{"compound": "ZnGa7Al7PbAs16", "space_group": "C2", "method": "hybrid DFT (HSE06)", "magnetic moment [μB/atom]": 0.00}
{"compound": "(COTe)(CO2)7", "space_group": "R3", "method": "DFT (r2SCAN)", "bulk modulus [GPa]": 3}
{"compound": "PbGe24Si11O72", "space_group": "P1", "method": "DFT (r2SCAN)", "magnetic moment [μB/atom]": 0.00}
{"compound": "Mg2SnGeAs4 (112) surface", "space_group": "I-42m", "method": "r2SCAN+rVV10", "remark": "may be polar", "surface energy [J/m2]": 0.85}
{"compound": "LiNbSeS", "space_group": "P63mc", "method": "r2SCAN+rVV10", "bulk modulus [GPa]": 81}
{"compound": "ε-InSe", "method": "DD-r2SCANH with spin-orbit coupling", "computed band gap [eV]": 1.24, "experiment": "band gap = 1.31 eV (4 K, near-band-edge photoluminescence peak)"}
{"compound": "InO(OH)", "space_group": "Pmn21", "method": "hybrid DFT (HSE06)", "volume [Å³/atom]": 10.0, "experiment": "volume = 9.80 Å³/atom (diffraction)"}
{"compound": "Ti2TaO6", "space_group": "C2/m", "system": "(100) surface", "method": "r2SCAN+U", "surface energy [J/m2]": 1.26}